Computed values

formula, space group, system, theory, remark, result, observed
TaPt2, Cmcm, -, OFR2, -, volume per atom 16 A^3/atom, volume 15.90 Å³/atom (diffraction)
CsRb3K2As2, P3m1, uniaxial [0001] strain of +1%, DFT (PBEsol), -, mean density of states in a window of roughly ±0.2 eV centred on EF 0.515 states/eV per atom; energy difference ΔE with respect to the unstrained lattice 0.271 meV atom⁻¹; uniaxial stress (tension positive) 0.211 GPa, -
GaAl2BAs4, R3m, -, GFN1-xTB (tight binding), -, shear modulus (VRH average) 29.12 GPa; Hill Young's modulus EH 77.87 GPa; C11 115.4 GPa; C12 65.23 GPa; C13 50.14 GPa; C33 156.5 GPa, -
Sn2PbGe3Te6, P1, -, hybrid DFT (HSE06), doubtful, CBM effective mass 0.20 m_0, -
OsSi4Sb4, P1, -, DFT (r2SCAN), -, hole conductivity effective mass (directional harmonic mean) 1.238 m_0, -
MgRhCu2, I4/mmm, -, hybrid DFT (HSE06), -, ΔEf -0.2 eV per atom, -
Mo6AlGe, Pm-3, -, DFT (PBEsol), -, volume per atom 15 A^3/atom, -
Y2CoRh2Ge, C2/m, -, BEEF-vdW, -, ΔEf -0.7 eV per atom, -
Y2Zr2Ag, I4/mmm, -, DFT (r2SCAN), -, mass density 6.199 g/cm3; average nearest-neighbor distance ⟨dNN⟩ 3.145 Å; a-axis lattice constant 3.398 Å; unit-cell edge length c 21.73 Å; Y-site bond length averaged over the 12 nearest neighbours 3.307 Å, -
NaLiMgTe2, P3m1, -, PET-MAD-S 1.6 (machine-learned potential), without LO-TO splitting, highest optical phonon frequency at Γ 314 cm⁻¹, -
K2SrSiO4, I-42m, -, SevenNet-l3i5 (machine-learned potential), -, ΔEf -2.3 eV per atom, -
SrSn4Se2S3, Imm2, -, DFT (r2SCAN), -, volume per atom 26 A^3/atom, -
CdHg3STe3, Amm2, ε_biax = +1.6% in the (001) plane, r2SCAN+D4, -, volume per atom 33 A^3/atom, -
Mg3ZnO2S2, Pmm2, -, DFT (LDA), -, average high-frequency dielectric constant 5.529; static refractive index n(0) averaged over directions 2.351, -
PdCuAl2, P4/mmm, -, rev-vdW-DF2, -, theoretical bandgap 0.0 eV, -
ZrV3Ru4, P4/mmm, -, hybrid DFT (HSE06), -, mean density of states in a window of roughly ±0.2 eV centred on EF 0.301 states/eV per atom; spin polarization ratio near the Fermi energy 53.35 %; highest spin moment of any atom 2.099 Bohr magnetons, -